* Sr2ZrSnO6 in Amm2: DFT (PBE) volumetric mass density 5.612 g/cc, mean distance to the closest neighbouring atom 2.219 angstrom, unit-cell parameter a 8.243 angstrom, lattice parameter b 5.876 angstrom, c 5.879 angstrom, ⟨d⟩ from the Sn site to its 4 NNs 2.056 angstrom
* CaMg2Al2 in Cm: DFT (PBE) volumetric mass density 1.935 g/cc, mean distance to the closest neighbouring atom 2.844 angstrom, unit-cell parameter a 13.15 angstrom, lattice parameter b 4.237 angstrom, c 10.09 angstrom, conventional unit cell angle β 119.4 degrees
* fluorite-type LaH2 in Fm-3m, No. 225, initialized in the I4/mmm phase: DFT (PBEsol) volumetric mass density 5.352 g/cc, mean distance to the closest neighbouring atom 2.421 angstrom, unit-cell parameter a 5.592 angstrom, shortest interatomic distance involving La 2.421 angstrom; vs lab value: density = 5.14 g/cm³ (fcc), a = 5.663 Å
* MgAg in R-3m, No. 166: DFT (PBEsol) volumetric mass density 6.059 g/cc, mean distance to the closest neighbouring atom 2.878 angstrom, unit-cell parameter a 3.024 angstrom, c 13.72 angstrom, shortest interatomic distance involving Ag 2.878 angstrom; vs lab value: MgAg (beta', Pm-3m): density = 6.111 g/cm³ (single crystal, 77 K)
* Mn6MgInC2 in Fm-3m, spins alternating (111) planes: DFT (PBEsol) volumetric mass density 7.132 g/cc, mean distance to the closest neighbouring atom 2.081 angstrom
* ZrTa2B3 in P-3m1, No. 164: DFT (PBEsol) volumetric mass density 10.66 g/cc, mean distance to the closest neighbouring atom 2.309 angstrom, unit-cell parameter a 3.286 angstrom, c 8.087 angstrom, ⟨d⟩ from the B site to its 6 NNs 2.328 angstrom
* HfTe2 in P-3m1, No. 164: PBE+D3(BJ) volumetric mass density 8.411 g/cc, mean distance to the closest neighbouring atom 2.870 angstrom, unit-cell parameter a 3.882 angstrom, c 6.560 angstrom, ⟨d⟩ from the Te site to its 3 NNs 2.870 angstrom; vs lab value: a = 3.95, c = 6.66 Å (hexagonal)
* Sn5MgO6 in P4mm, No. 99: r2SCAN+D3(BJ) volumetric mass density 5.711 g/cc, mean distance to the closest neighbouring atom 2.154 angstrom, unit-cell parameter a 3.820 angstrom, c 14.23 angstrom, ⟨d⟩ from the Mg site to its 4 NNs 1.962 angstrom
* La2GeSiO7 in Cm, No. 8: DFT (PBEsol) volumetric mass density 4.905 g/cc, mean distance to the closest neighbouring atom 1.814 angstrom, unit-cell parameter a 7.312 angstrom, lattice parameter b 9.513 angstrom, c 4.866 angstrom, conventional unit cell angle β 101.1 degrees
* Fe3C2 in Pnma, No. 62: DFT (PBE) volumetric mass density 7.589 g/cc, mean distance to the closest neighbouring atom 1.961 angstrom, unit-cell parameter a 5.469 angstrom, lattice parameter b 2.740 angstrom, c 11.19 angstrom, average Fe-site bond length (first coordination sphere) 2.009 angstrom
* InSc2N3 in P3m1, No. 156: DFT-LDA volumetric mass density 4.813 g/cc, mean distance to the closest neighbouring atom 2.079 angstrom, unit-cell parameter a 3.436 angstrom, c 8.324 angstrom, ⟨d⟩ from the Sc site to its 4 NNs 2.080 angstrom
* fluorite-type PtAl2 in Fm-3m, No. 225: r2SCAN meta-GGA volumetric mass density 8.050 g/cc, mean distance to the closest neighbouring atom 2.555 angstrom, unit-cell parameter a 5.901 angstrom, ⟨d⟩ from the Al site to its 4 NNs 2.555 angstrom; vs lab value: density = 7.963 g/cm³ (X-ray), a = 5.927 Å (polycrystal, Guinier powder XRD)